First-principles data

nitrate of potash-III, at a pressure of 8 GPa
functional: PBEsol
a-axis lattice constant: 5.251 Å
cell length c: 7.260 Å
mass per unit volume: 2.905 g/cm3
average nearest-neighbor distance: 1.529 Å
smallest first-neighbour distance of oxygen: 1.255 Å
maximum distance from O to its first-shell neighbors: 1.255 Å
expt.: KNO3 (R3m) at ambient pressure: a = 5.47, c = 8.992 Å (single crystal, 298 K, single-crystal X-ray diffraction); KNO3 (niter, orthorhombic, Pnma) at ambient pressure: density 2.1 g/cm³

CuAu-ordered In0.5Ga0.5P (P-4m2), +2% (001) biaxial strain, out-of-plane dimension fixed
functional: rSCAN
effective mass of electrons: 0.09 m0
expt.: In0.5Ga0.5P (alloy, F-43m): electron mass 0.092 m_e (film, optically detected cyclotron resonance)

L21 TiCu2Al
functional: PBEsol
enthalpy of formation: -0.32 eV/atom

trigonal CaMg2P2 (P-3m1)
functional: r2SCAN
enthalpy of formation: -1.15 eV/atom

GaAl2N3 (I4/mmm), +1% uniaxial strain along [100]
functional: PBEsol
lowest zone-center optical phonon frequency (negative if imaginary): 199.6 1/cm
Tr(κ_L)/3 at 300 K: 24.99 W/m-K
lattice contribution to the thermal conductivity normal to the c axis at 300 K: 28.53 W/m-K
mean κ_lat of the monoisotopic crystal at T = 300 K: 25.13 W/m-K

1T-lithium titanium disulfide
functional: PET-MAD-S 1.6 (machine-learned potential)
atomic volume: 15.8 Å3/atom
expt.: volume 16.03 Å³/atom (diffraction)

Hf2TiC3 (P-3m1)
functional: PBEsol
enthalpy of formation: -0.96 eV/atom

tetragonal Sr2Bi (I4/mmm)
functional: SevenNet-0 (machine-learned potential)
enthalpy of formation: -0.79 eV/atom